{"compound": "monoclinic PdPtFe6", "space_group": "Cm", "method": "HSE06", "magnetic moment [μB/atom]": 2.40}
{"compound": "trigonal NiCoIr2Si2", "space_group": "P3m1", "method": "PET-OMat-S (machine-learned potential)", "bulk modulus K [GPa]": 238}
{"compound": "monoclinic BiLaO4", "space_group": "C2/c", "system": "+0.5% uniaxial strain along [010]", "method": "SOGGA11", "calculated direct band gap [eV]": 1.831}
{"compound": "tetragonal Pb3MgS2SeTe", "space_group": "I4mm", "system": "-0.8% uniaxial strain along [110]", "method": "CHGNet 0.3.0 (machine-learned potential)", "volume [Å^3/atom]": 28.9}
{"compound": "trigonal Sn3Ag3Cu4", "space_group": "P3m1", "method": "OFR2", "remark": "doubtful", "density of states N(E) averaged over approximately E_F ± 0.2 eV [states/eV per atom]": 0.369}
{"compound": "galena (PbS)", "space_group": "Fm-3m", "system": "+1% biaxial strain in the (110) plane, other dimensions held", "expt.": "unstrained PbS (Fm-3m): band gap 0.4 eV (298 K)", "method": "PBEsol", "calculated electronic band gap [eV]": 0.22}
{"compound": "Nb2Co2SiGe", "space_group": "P-4m2", "system": "+2.4% uniaxial strain along [001]", "method": "r²SCAN", "remark": "doubtful", "harmonic mean of the directional hole effective masses [m_e]": 0.576}
{"compound": "triclinic C40H60N2O6", "space_group": "P-1", "expt.": "C40H60N2O6 (P-1): optical gap 1.91 eV (film, optical absorption)", "method": "HSE06+D3(BJ)", "calculated direct band gap [eV]": 1.767}
{"compound": "tetragonal Sn6Si3C", "space_group": "I-4m2", "system": "at 4 GPa", "method": "SG4", "volume [Å^3/atom]": 24.1}
{"compound": "monoclinic CsHSe", "space_group": "P2_1/m", "method": "PBEsol+D4", "harmonic mean of the directional hole effective masses [m_e]": 0.793}
{"compound": "orthorhombic Hg4Sr2Ba", "space_group": "Immm", "method": "PET-OMat-S (machine-learned potential)", "remark": "without LO-TO splitting", "highest phonon wavenumber at q = 0 (without LO–TO splitting) [1/cm]": 101}
{"compound": "orthorhombic ordered Sn0.5Ge0.5O2", "space_group": "Cmmm", "method": "HSE06@PBE", "calculated electronic band gap [eV]": 2.86}